Computed values

| Formula | Symmetry | Case | Theory | Cell volume per atom [A^3/atom] | lab value |
|---|---|---|---|---|---|
| TaNb5Si4 | P4/m | - | DFT-HSE06 | 16 | - |
| SC16 gallium arsenide | - | under biaxial strain of +0.75% in the (111) plane | DFT-PBEsol | 21 | unstrained GaAs (F-43m): volume 22.59 Å³/atom (diffraction) |
| luzonite-type InGa3N4 | - | [110] axis strained uniaxially by -1% | DFT-PBEsol | 12 | - |
| CsLiAgCl2I | P2_1 | - | DFT-r2SCAN | 33 | - |
| MgZn7S5Se3 | P3m1 | - | DFT-r2SCAN | 21 | - |
| MoTiSiGe3 | C2 | - | optB88-vdW | 16 | - |
| fcc copper | - | - | EAM (force field) | 12 | volume 11.60 Å³/atom (diffraction) |
| In2Ga2As3Sb | P3m1 | at 2 GPa | GAM | 28 | - |
| NiAs-type aluminum phosphide | - | under 8 GPa | DFT-PBEsol | 15 | - |
| NbGe | P2_13 | - | LAK | 17 | - |
| wurtzite GaP | P63mc | -1.5% biaxial strain in the (10-10) plane | DFT (LDA) | 19 | unstrained GaP (F-43m): volume 20.24 Å³/atom (diffraction) |
| Zr3TiTa4Si4 | Amm2 | - | DFT-r2SCAN | 18 | - |